crystal  symmetry  system  experimental value  theory  remark  calculated smallest direct gap [eV]
InTiF₅  Imm2  (010) face, t_film = 8.9 Å  -  DFT-HSE06  -  3.304
Hf₂Zr₂TiSe₁₀  Cm  atomically thin sheet, 1L nanosheet  -  HSE06+D3  -  0.971
ordered Mg₀.₅Zn₀.₅O  I4₁/amd  (001) face, t_film = 8.5 Å  Mg0.5Zn0.5O (alloy, P63mc): band gap 4.5 eV (film)  HSEsol  -  4.342
PdSnS  P2₁3  (001) face, t_film = 9.2 Å  -  GW (G₀W₀@r²SCAN)  -  0.969
TlAuI₆  C2/m  -  -  optB88-vdW  -  0.991
Ba4SbBr5  C2/m  (110) surface, 14.2 Å film  -  DFT-HSE06  -  2.091
MgCoAs  Pnma  (010) face, t_film = 7.9 Å  -  HISS  doubtful  0.403
ScGeTaO₆  P4₂nm  -  -  DFT-PBEsol  -  2.322
KBiSTe  R3m  (11-20) surface, 4.3 Å film  -  DFT-HSE06  -  2.745
MgCu₂Se₂  R3̄m  (101̄1) face, t_film = 10.0 Å  -  vdW-DF-cx  -  0.539
Pb₄SnS₃Se₂  Imm2  (100) face, t_film = 8.4 Å  -  HISS+SOC  -  1.493
BaSrSeTe  R3m  (112̄0) face, t_film = 7.0 Å  -  DFT-r2SCAN  -  1.540
TlI3  Pnma  -  -  HSE12s  -  2.622
titanium disulphide (TiS₂)  P6₃mc  atomically thin sheet, 2L  -  r²SCAN+D3(BJ)  -  0.571
Pb₄SnSe₂Te₃  Imm2  (010) face, t_film = 6.3 Å  -  DFT-HSE06  -  1.430
Zn₂OSe  I4̄2d  -  -  HSE12  -  2.144
MgInBr₃  Pnma  (001) face, t_film = 15.1 Å  -  DFT-PBEsol  -  2.090
FrCuO  Cmcm  (100) face, t_film = 9.1 Å  -  r²SCAN+D4  -  0.739
Sr₂Ag₂ZrS₅  C2/m  (010) face, t_film = 7.7 Å  -  HISS  -  3.356
Tl₂Se₅  -  (010)-cut slab, roughly 12 Å in thickness, outermost Se sites occupied by Te  -  SOGGA  doubtful: the gap is so narrow that the bands may be crossed or inverted  0.210
CsCl2  C2/m  (010) surface, 11.8 Å film  -  DFT-HSE06  -  2.608
strontium nickelate (SrNiO₃)  P6₃mc  (101̄0) face, t_film = 18.5 Å  -  DFT-r2SCAN  -  1.833
MgGaAs  C2  (100) face, t_film = 11.1 Å  -  DFT-HSE06  doubtful  0.429
BeCdSe₂  Pmc2₁  (010) face, t_film = 20.9 Å  -  DFT-HSE06  -  2.602
CsLuTe₂  P6₃/mmc  (112̄0) face, t_film = 11.0 Å  -  DFT-PBEsol  -  1.330
Al₅P₂As₂Sb  Cm  (010) face, t_film = 6.0 Å  -  BEEF-vdW  -  0.526
distrontium cerium oxide (Sr₂CeO₄)  Pbam  (100) face, t_film = 9.1 Å  -  sX-LDA  -  3.234
NaLiBe₂As₂  P3̄m1  (112̄0) face, t_film = 3.8 Å  -  DFT-HSE06  -  2.375
CuCoS₂  R3̄m  (112̄0) face, t_film = 11.6 Å  -  DFT-HSE06  -  1.512
Sc4GeO8  C2/m  (100) surface, 10.1 Å film  -  DFT-HSE06  -  5.770
Pb₃S₂Br₂  C2/m  -  -  sX-LDA  -  1.718
In₃Ga₂As₂Sb₃  R3m  -  -  HISS  -  0.244